| formula | symmetry | case | measured | method | remark | result |
|---|---|---|---|---|---|---|
| δ-gallium sesquioxide | - | substitutional hydrogen on the oxygen site (H_O), 1 in 24 | - | r2SCAN | - | lattice constant a 9.313 Å; mean distance from the doped site to its 4 nearest neighbours 2.113 Å; change in volume per atom 1.582 % |
| HfPdSi | Pnma | - | a = 6.57, b = 3.874, c = 7.565 Å (diffraction, on the paper's own axes) | PBE | - | lattice constant a 6.604 Å; lattice constant b 3.881 Å; lattice constant c 7.610 Å |
| silicon(IV) oxide | P1 | substitutional gallium on the silicon site (Ga_Si) (site 4 of 4), 1 in 8 | - | PBE | - | lattice constant a 5.060 Å; lattice constant b 7.248 Å; lattice constant c 7.256 Å; mean distance from the doped site to its 4 nearest neighbours 1.844 Å; change in volume per atom 2.570 % |
| Cs2ClI | R-3m | - | - | LDA | - | lattice constant a 4.977 Å; lattice constant c 24.71 Å |
| NiAs-type scandium monotelluride | - | under +1% of biaxial strain in the (0001) plane | unstrained ScTe (NiAs type, P63/mmc): a = 4.13, c = 6.749 Å | PBEsol | - | lattice constant a 4.083 Å; lattice constant c 6.864 Å |
| CGe₃Si₄ | Cm | - | - | LDA | - | lattice constant a 12.19 Å; lattice constant b 3.667 Å; lattice constant c 6.388 Å; density 4.043 g/cm³; mean distance to the nearest neighbour 2.135 Å; β of the conventional cell 100.1 ° |
| Sn2Ge3 | Cm | - | - | PBEsol | - | lattice constant a 14.13 Å; lattice constant b 4.264 Å; lattice constant c 10.42 Å; β of the conventional cell 119.3 ° |
| ZrO2 | - | (100) film, about 8 Å thick | - | PBEsol | - | lattice constant a 5.050 Å; lattice constant b 5.070 Å; mean distance to the nearest neighbour 2.018 Å; height between the outermost atoms 7.161 Å |
| BiSb₃Se₂Te₄ | R3m | substitutional tin on the antimony site (Sn_Sb) (site 3 of 3), 16.7% Sn | - | PBE+D3(BJ) | - | lattice constant a 4.202 Å; lattice constant c 58.69 Å; mean distance from the doped site to its 6 nearest neighbours 3.001 Å; change in volume per atom -0.721 % |
| Cu2O | Pn-3m | Mg substituting for Cu, 25% Mg | - | PBE | - | lattice constant a 4.409 Å; mean distance from the doped site to its 2 nearest neighbours 1.946 Å; change in volume per atom 7.132 % |
| alpha-trilithium nitride | - | substitutional platinum on the lithium site (Pt_Li) (2-fold site), under +1% of biaxial strain in the (0001) plane, 1 in 24 | - | PBEsol | - | lattice constant a 3.645 Å; lattice constant c 3.848 Å; mean distance from the doped site to its 2 nearest neighbours 1.974 Å; change in volume per atom 0.082 % |
| BLaNNi | P4/nmm | - | a = 3.725 Å (tetragonal) | PBE | - | lattice constant a 3.749 Å; lattice constant c 7.455 Å; density 7.048 g/cm³; mean distance to the nearest neighbour 1.896 Å; shortest distance between two atoms 1.448 Å |
| layered LiTiO2 | R-3m | Cl substituting for O, 1 in 14 | - | PBEsol | - | lattice constant a 2.908 Å; lattice constant c 15.16 Å; mean distance from the doped site to its 6 nearest neighbours 2.284 Å; change in volume per atom 4.561 % |
| AlGaO₃ | R32 | - | - | PBE | - | lattice constant a 4.937 Å; lattice constant c 13.36 Å |
| 3R-WS2 | R3m | Mo substituting for W, 1 in 16 | - | PBE+D3(BJ) | - | lattice constant a 3.157 Å; lattice constant c 18.11 Å; mean distance from the doped site to its 6 nearest neighbours 2.406 Å; change in volume per atom -0.071 % |
| B₂NiTa | - | slab model of the (001) surface, about 8 Å thick | - | PBEsol | - | lattice constant a 3.101 Å; lattice constant b 5.975 Å; mean distance to the nearest neighbour 1.976 Å; height between the outermost atoms 6.732 Å |
| SnGeSe2 | Pmn21 | - | - | rVV10 | - | lattice constant a 4.085 Å; lattice constant b 11.53 Å; lattice constant c 4.578 Å |
| ZnGa2O4 | I41/amd | Al substituting for Zn, 1 in 4 | - | PBEsol | - | lattice constant a 5.914 Å; lattice constant c 8.379 Å; mean distance from the doped site to its 4 nearest neighbours 1.837 Å; change in volume per atom 0.613 % |
| 6H-SiC | P63mc | Ga substituting for Si (site 3 of 3), 1 in 24 | - | PBE | - | lattice constant a 3.100 Å; lattice constant c 15.26 Å; mean distance from the doped site to its 4 nearest neighbours 2.008 Å; change in volume per atom 0.824 % |
| NiPtSi₂ | P4mm | - | - | LDA | - | lattice constant a 3.253 Å; lattice constant c 4.824 Å; density 10.08 g/cm³; mean distance to the nearest neighbour 2.337 Å; shortest distance between two atoms 2.292 Å |
| NiO₃P | C2/m | - | - | rev-vdW-DF2 | not the ground state | lattice constant a 4.907 Å; lattice constant b 8.412 Å; lattice constant c 5.416 Å; density 4.304 g/cm³; mean distance to the nearest neighbour 1.674 Å; β of the conventional cell 108.1 ° |
| ordered CdS₀.₂₅Se₀.₂₅Te₀.₅ | R3m | - | - | r2SCAN | - | lattice constant a 4.444 Å; lattice constant c 43.56 Å; density 5.454 g/cm³; mean distance to the nearest neighbour 2.678 Å; shortest distance between two atoms 2.553 Å |
| ordered Zn₀.₅Hg₀.₅S₀.₅Te₀.₅ | R3m | substitutional antimony on the tellurium site (Sb_Te), 1 in 7 | - | PBE | - | lattice constant a 4.297 Å; lattice constant c 21.09 Å; mean distance from the doped site to its 4 nearest neighbours 2.645 Å; change in volume per atom -0.098 % |
| ordered Mg₀.₇₅Zn₀.₂₅O | Cmmm | substitutional bismuth on the magnesium site (Bi_Mg) (site 1 of 2), 1 in 18 | - | PBEsol | - | lattice constant a 6.073 Å; lattice constant b 8.610 Å; lattice constant c 3.040 Å; mean distance from the doped site to its 6 nearest neighbours 2.310 Å; change in volume per atom 5.214 % |
| Ta5NbN6 | Cm | - | - | PBE | - | lattice constant a 10.46 Å; lattice constant b 5.847 Å; lattice constant c 5.233 Å |
| B₂GaP₃ | I-4m2 | substitutional germanium on the phosphorus site (Ge_P) (next to 2 B), 1 in 15 | - | PBE | - | lattice constant a 3.386 Å; lattice constant c 15.17 Å; mean distance from the doped site to its 2 nearest neighbours 2.092 Å; change in volume per atom 0.619 % |
| TaSi5C6 | P3m1 | P substituting for C (site 1 of 6), 16.7% P | - | r2SCAN | - | lattice constant a 3.173 Å; lattice constant c 17.25 Å; mean distance from the doped site to its 4 nearest neighbours 2.408 Å; change in volume per atom 14.17 % |
| Cl₄MnNa₂ | Pbam | - | a = 6.93, b = 11.86, c = 3.86 Å (diffraction, on the paper's own axes), density 2.54 g/cm³ (Sr2PbO4 type, single crystal, X-ray density) | PBE | - | lattice constant a 6.967 Å; lattice constant b 12.05 Å; lattice constant c 3.872 Å; density 2.480 g/cm³; mean distance to the nearest neighbour 2.621 Å; shortest distance between two atoms 2.498 Å |
| barium tin tetrafluoride | - | nanosheet | - | PBEsol | - | lattice constant a 4.331 Å; height between the outermost atoms 8.258 Å |
| pyrargyrite Ag3SbS3 | R3c | - | a = 11.06, c = 8.73 Å (pyrargyrite) | PBEsol | - | lattice constant a 10.63 Å; lattice constant c 9.117 Å |
| ordered SnS₁.₅Se₀.₅ | Pmc2₁ | substitutional iodine on the selenium site (I_Se), 1 in 4 | - | PBE+D3(BJ) | - | lattice constant a 3.733 Å; lattice constant b 6.463 Å; lattice constant c 12.03 Å; mean distance from the doped site to its 3 nearest neighbours 3.020 Å; change in volume per atom 3.179 % |
| ordered Ga₀.₅Al₀.₅N | P3m1 | substitutional carbon on the nitrogen site (C_N) (site 5 of 8), 12.5% C | - | r2SCAN | - | lattice constant a 3.142 Å; lattice constant c 20.67 Å; mean distance from the doped site to its 4 nearest neighbours 2.003 Å; change in volume per atom 1.258 % |